Q: What does DFT (PBEsol) give for the Pd-Au compound PdAu in R-3m, No. 166 (-0.5% (0001) biaxial strain)?
A: The out-of-plane strain ε_⊥ for the (0001) orientation is 0.520 %.

Task: estimate the r²SCAN+rVV10 result for the tungsten rhenium sulfide WReS4 in P-6m2, No. 187.
Answer: magnetic moment per atom 0.15 Bohr magnetons per atom

Task: estimate the DFT (PBEsol) result for the ruthenium silicide Ru3Si in Fm-3m, No. 225.
Answer: atomic volume 13.2 A^3/atom

Experimentally, unstrained AlP (cubic, F-43m) has an electronic permittivity of 7.4.
Q: What does r²SCAN+D3(BJ)-ATM give for wurtzite AlP (uniaxial strain ε = +3% along [1-100])?
A: The min. optical phonon freq. at Γ (imag. as negative) is 109.7 cm⁻¹ and the orientationally averaged electronic relative permittivity ε_r,∞ is 7.399.

In experiments on KCO2 (Pbam), a = 10.912, b = 6.116, c = 3.44 Å (diffraction, on the paper's own axes).
Task: estimate the DFT (PBE) result for KCO2 in Pbam, No. 55.
Answer: cell length a 6.202 Å, unit cell dimension b 11.06 Å, length of lattice vector c 3.499 Å, ρ_calc 2.300 g cm⁻³, mean NN distance 1.662 Å and min. O–1NN distance 1.264 Å

Task: estimate the DFT (PBEsol) result for ordered In0.8Al0.2N in R3m, No. 160.
Answer: atomic volume 14.5 A^3/atom

Task: estimate the PBEsol+D3(BJ) result for Ga4PSb2As in Pm, No. 6.
Answer: atomic volume 24.5 A^3/atom

Q: What does revPBE give for the platinum nickel silicide PtNi2Si6 in P-3m1, No. 164 (remark: doubtful: it includes the strain energy of another functional's geometry)?
A: The ΔH_f is -0.31 eV atom⁻¹.

As measured, unstrained Si3N4 (P31c) has an optical gap of 5.6 eV (powder, diffuse reflectance edge).
Q: What does HSE06@PBE give for alpha-Si3N4 in P31c (-1.2% biaxial strain in the (0001) plane)?
A: The calculated E_g is 6.37 eV.

Q: What does DFT (PBEsol) give for CdZnGa4O8 in F-43m (+2.4% uniaxial strain along [110])?
A: The energy relative to the unstrained structure is 3.301 meV per atom and the σ_uniaxial (tensile > 0) is 4.151 GPa.

Task: estimate the rigid-ion Morse (force field) result for ordered Mg0.2Zn0.8O in I-4m2, No. 119 (+3% (110) biaxial strain, out-of-plane dimension fixed).
Answer: energy relative to the unstrained structure 18.13 meV per atom and ⟨σ_∥⟩ (tension positive) 7.665 GPa

Task: estimate the DFT (LDA) result for ordered Al0.5Ga0.5Sb in P-4m2, No. 115.
Answer: CBM effective mass 0.11 m0

As measured, ZrO2 (P21/c) has a volume of 11.73 Å³/atom (298 K, diffraction).
Q: What does rigid-ion Morse (force field) give for orthorhombic-II ZrO2?
A: The atomic volume is 10.4 A^3/atom.

Task: estimate the DFT (PBE) result for the Co-Cu-Al compound CoCuAl2 in P4/mmm, No. 123 (uniaxial [100] strain of +1.5%, laterally clamped).
Answer: magnetic moment per atom 0.13 Bohr magnetons per atom

Q: What does DFT (r2SCAN) give for the tin lead selenide SnPbSe2 in R-3m, No. 166?
A: The atomic volume is 28.4 A^3/atom.

Q: What does PET-OMat-S (machine-learned potential) give for PtCu in P4/mmm (at 6 GPa)?
A: The atomic volume is 13.4 A^3/atom.

As measured, unstrained RbBr (Fm-3m) has a band gap of 7.7 eV (single crystal).
Q: What does GW (G₀W₀@PBE) give for the rubidium bromide RbBr in Fm-3m, No. 225 (lattice parameters set to KBr values)?
A: The calculated E_g (direct) is 6.928 eV.

Q: What does DFT (PBEsol) give for PbRbI2Br in Pmmm, No. 47?
A: The atomic volume is 43.1 A^3/atom.

Task: estimate the DFT (PBEsol) result for the nickel nitride Ni4N in P-43m, No. 215.
Answer: ρ_calc 8.013 g cm⁻³, mean NN distance 1.733 Å, cell length a 3.722 Å and mean first-shell distance at the Ni site 1.733 Å

Task: estimate the DFT (PBEsol) result for the magnesium cadmium mercury selenide MgCdHgSe3 in P3m1, No. 156 (remark: without LO-TO splitting).
Answer: ω_max(Γ) 280 cm⁻¹

Task: estimate the DFT (PBE) result for ordered Sn0.25Si0.25Ge0.5 in P3m1, No. 156 (+1% (0001) biaxial strain).
Answer: density of electronic states g(E) within roughly 0.2 eV on either side of the Fermi level 0.075 states/eV per atom, energy relative to the unstrained structure 1.974 meV per atom and ⟨σ_∥⟩ (tension positive) 1.317 GPa

Task: estimate the DFT (PBE) result for the Ti-Nb compound TiNb in R-3m, No. 166 (P = 10 GPa).
Answer: atomic volume 16.8 A^3/atom

Task: estimate the SevenNet-l3i5 (machine-learned potential) result for the lead titanium tin oxide Pb2TiSnO6 in Pmm2, No. 25.
Answer: min. optical phonon freq. at Γ (imag. as negative) -65.30 cm⁻¹

Task: estimate the DFT (r2SCAN) result for AlGaNP in R3m, No. 160 (remark: without LO-TO splitting).
Answer: ω_max(Γ) 687 cm⁻¹

Q: What does AM05 give for WNbC2 in R-3m (on the lattice of CrNbC2)?
A: The density of electronic states g(E) within roughly 0.2 eV on either side of the Fermi level is 0.400 states/eV per atom and the average band velocity magnitude at E_F is 7.251 10⁵ m/s.

Q: What does PET-OMAD-S (machine-learned potential) give for the titanium aluminum carbide Ti3Al3C5 in P63/mmc, No. 194?
A: The C44 is 165.2 GPa, the ν_H is 0.210, the longitudinal wave velocity of the polycrystalline aggregate is 9.915 km s⁻¹, the polycrystalline transverse sound velocity is 6.004 km s⁻¹ and the Debye temperature derived from elastic moduli is 901.1 K.

Q: What does PBE+D3(BJ) give for the tantalum tungsten molybdenum selenide TaWMo2Se8 in Pmm2, No. 25 (+3% (010) biaxial strain) (remark: doubtful)?
A: The density of electronic states g(E) within roughly 0.4 eV on either side of the Fermi level is 0.259 states/eV per atom.

Q: What does MACE-MPA-0 (machine-learned potential) give for Pb2CGe in Pmn21, No. 31?
A: The bulk modulus is 48 GPa.

Task: estimate the PET-MAD-S 1.6 (machine-learned potential) result for SnSi2Ge3 in Cc (+1.5% biaxial strain in the (001) plane, other dimensions held).
Answer: energy relative to the unstrained structure 5.425 meV per atom and ⟨σ_∥⟩ (tension positive) 2.357 GPa

Q: What does DFT (PBE) give for NbVCN in P3m1, No. 156?
A: The atomic volume is 10.1 A^3/atom.

Q: What does DFT (PBE) give for PbSi4Ge5 in R3m, No. 160?
A: The density of electronic states g(E) within roughly 0.2 eV on either side of the Fermi level is 0.125 states/eV per atom.

Q: What does PBE+D3(BJ) give for In4PAsSb2 in R3m, No. 160 (-1.5% (0001) biaxial strain)?
A: The calculated E_g is 0.00 eV.